DFT results

zinc blende AlAs was studied in optB86b-vdW, where its bulk modulus B$_{0}$ equals 70 GPa. Experiment gives AlAs (F-43m) a bulk modulus of 74 GPa (X-ray diffraction in a diamond anvil cell). gamma'-MoC (P63/mmc) was studied in rev-vdW-DF2, where its bulk modulus B$_{0}$ equals 342 GPa. Within r2SCAN+U, Fe3Al2Si3O12 (Ia-3d) is found to have a bulk modulus B$_{0}$ of 180 GPa. Experimentally, it has a bulk modulus of 177.9 GPa (almandine). rock-salt CsF (Fm-3m) was studied in vdW-DF3-opt2, where its bulk modulus B$_{0}$ equals 27 GPa. Measurements on it find a bulk modulus of 23.5 GPa (NaCl structure, 298 K, adiabatic). Within r2SCAN0, Cd2SiO4 (Fddd) is found to have a bulk modulus B$_{0}$ of 138 GPa. As measured, Cd2SiO4 (Fddd) has a bulk modulus of 119.5 GPa (by diffraction, on a single crystal). stibnite Sb2S3 (Pnma) was studied in BEEF-vdW, where its bulk modulus B$_{0}$ equals 17 GPa. Experiment gives it a bulk modulus of 26.9 GPa (pressure-volume equation of state). Within vdW-DF-cx, magnesite (MgCO3) (R-3c) is found to have a bulk modulus B$_{0}$ of 108 GPa. Measurements on it find a bulk modulus of 113.8 GPa (calcite type, 298 K, adiabatic, Hill average of single-crystal stiffnesses, ultrasonic pulse). rock-salt NaF (Fm-3m) was studied in BEEF-vdW, where its bulk modulus B$_{0}$ equals 44 GPa. When it is measured, the bulk modulus is 46.5 GPa (ultrasonic). trippkeite (CuAs$_{2}$O$_{4}$) was studied in r2SCAN+D4, Reuss's bound, as under hydrostatic pressure, where its bulk modulus B$_{0}$ equals 37 GPa. rock salt CrN (Fm-3m) was studied in r2SCAN+D3, where its bulk modulus B$_{0}$ equals 274 GPa. Measurements on CrN (Fm-3m) find a bulk modulus of 257 GPa (powder, 300 K, synchrotron X-ray diffraction in a large-volume press). sphene (TiCaSiO$_{5}$) (C2/c) was studied in vdW-DF-cx, where its bulk modulus B$_{0}$ equals 129 GPa. Experimentally, it has a bulk modulus of 131.4 GPa (titanite structure, A2/a, isothermal, high-pressure phase, fit to data above 3.6 GPa, K' fixed at 4, high-pressure X-ray diffraction). tetragonal ZrSiS (P4/nmm) was studied in rVV10, where its bulk modulus B$_{0}$ equals 122 GPa. Experiment gives it a bulk modulus of 141 GPa (tetragonal PbFCl-type, high-pressure synchrotron XRD). Within revPBE, Reuss's bound, as under hydrostatic pressure, huntite-type GdFe$_{3}$B$_{4}$O$_{12}$ is found to have a bulk modulus B$_{0}$ of 139 GPa. Within RPBE, tetragonal CrYO$_{4}$ (I4$_{1}$/amd) is found to have a bulk modulus B$_{0}$ of 111 GPa. Measurements on CrYO4 (I41/amd) find a bulk modulus of 136 GPa (zircon, powder, 300 K, high-pressure XRD). Within r2SCAN+rVV10, Reuss's bound, as under hydrostatic pressure, mullite-type Mn$_{2}$BiO$_{5}$ is found to have a bulk modulus B$_{0}$ of 149 GPa. When it is measured, the bulk modulus is 138 GPa (synchrotron powder XRD in diamond anvil cell). Within rev-vdW-DF2, Reuss's bound, as under hydrostatic pressure, orthorhombic BaV$_{2}$O$_{6}$·H$_{2}$O (P2$_{1}$2$_{1}$2$_{1}$) is found to have a bulk modulus B$_{0}$ of 32 GPa.